As measured, MgSe (Fm-3m) has a formation enthalpy of -293 kJ/mol (powder, tabulated experimental enthalpy). According to r2SCAN, rock-salt MgSe has a formation energy of -1.5 eV per atom.
At the r2SCAN level, DyPd4P3 [P4/mmm] shows a formation energy of -0.8 eV per atom.
According to r²SCAN+rVV10, Mn2Al [I4/mmm] (without spin polarization) has a formation energy of 0.0 eV per atom.
At the r2SCAN level, Fe4CoSiB2 [I4/mcm] shows a formation energy of -0.2 eV per atom.
At the r²SCAN+rVV10 level, IrGa15Si8Te8 [C2] shows a formation energy of -0.1 eV per atom.
According to r²SCAN+rVV10, Mg2ZrN2 [P-3m1] has a formation energy of -1.2 eV per atom.
Measurements on Li3AsO4 (Pmn21) find a formation enthalpy of -1702.4 kJ/mol (298.15 K). At the r²SCAN+rVV10 level, low-temperature Li3AsO4 shows a formation energy of -2.1 eV per atom.
At the r2SCAN level, CuHf7Zr8O32 [I-42m] shows a formation energy of -3.5 eV per atom.
According to r2SCAN, TaZn7Ge8As12P4 [P1] has a formation energy of -0.2 eV per atom.
At the r²SCAN+rVV10 level, La3SbO7 [Cmcm] shows a formation energy of -3.2 eV per atom.
According to r2SCAN, LaPd2Au [Pmma] has a formation energy of -0.8 eV per atom.
According to r²SCAN+rVV10, AgZn2GaSe4 [I-42m] has a formation energy of -0.7 eV per atom.
According to PBEsol, Hf2CN [R-3m] has a formation energy of -1.5 eV per atom.
At the r2SCAN level, ScFe6Al6 [Immm] shows a formation energy of -0.3 eV per atom.
According to r2SCAN, Ge32OSe31 [Pm-3m] has a formation energy of -0.1 eV per atom.
According to r²SCAN+rVV10, Cu2CdSnTe2S2 [C2] has a formation energy of -0.4 eV per atom.
According to HSE06, BaZr(AsO4)2 [C2/m] has a formation energy of -2.3 eV per atom.
At the r2SCAN level, NaBeAs [P63/mmc] shows a formation energy of -0.5 eV per atom.
At the r2SCAN level, MnZnAs [P21/m] shows a formation energy of -0.2 eV per atom.
According to r2SCAN, Ti2IrGa3 [P63/mmc] has a formation energy of -0.7 eV per atom.
At the HSE06 level, LaTiO2N [I212121] shows a formation energy of -2.8 eV per atom.
At the r2SCAN level, LaNb2Ge2 [I4/mmm] shows a formation energy of -0.7 eV per atom.
According to r2SCAN, CsDyO2 [P63/mmc] has a formation energy of -2.9 eV per atom.
At the r2SCAN level, Co3Os4 [R-3m] shows a formation energy of 0.4 eV per atom.
At the r2SCAN level, V24Mo24C24F [P31m] (without spin polarization) shows a formation energy of -0.3 eV per atom.
At the r²SCAN+rVV10 level, Y4IrTe3 [Cmmm] shows a formation energy of -1.4 eV per atom.
At the r²SCAN+rVV10 level, AgSi2P3 [Cc] shows a formation energy of -0.1 eV per atom.
According to r²SCAN+rVV10, Pd2AuBi [Fm-3m] has a formation energy of -0.2 eV per atom.
At the r²SCAN+rVV10 level, AlNbO3 [R-3] shows a formation energy of -2.9 eV per atom.
At the r²SCAN+rVV10 level, triclinic RhBi2 shows a formation energy of -0.2 eV per atom.
Measurements on SiC (phase not stated) find a formation enthalpy of -65.3 kJ/mol (298 K, marked uncertain). At the r2SCAN level, 24R-SiC [R3m] shows a formation energy of -0.3 eV per atom.
Experiment gives Y5Sb3 (P63/mcm) a formation enthalpy of -888.4 kJ/mol (powder, high-temperature direct synthesis calorimetry). According to r2SCAN, Y5Sb3 [P63/mcm] has a formation energy of -1.1 eV per atom.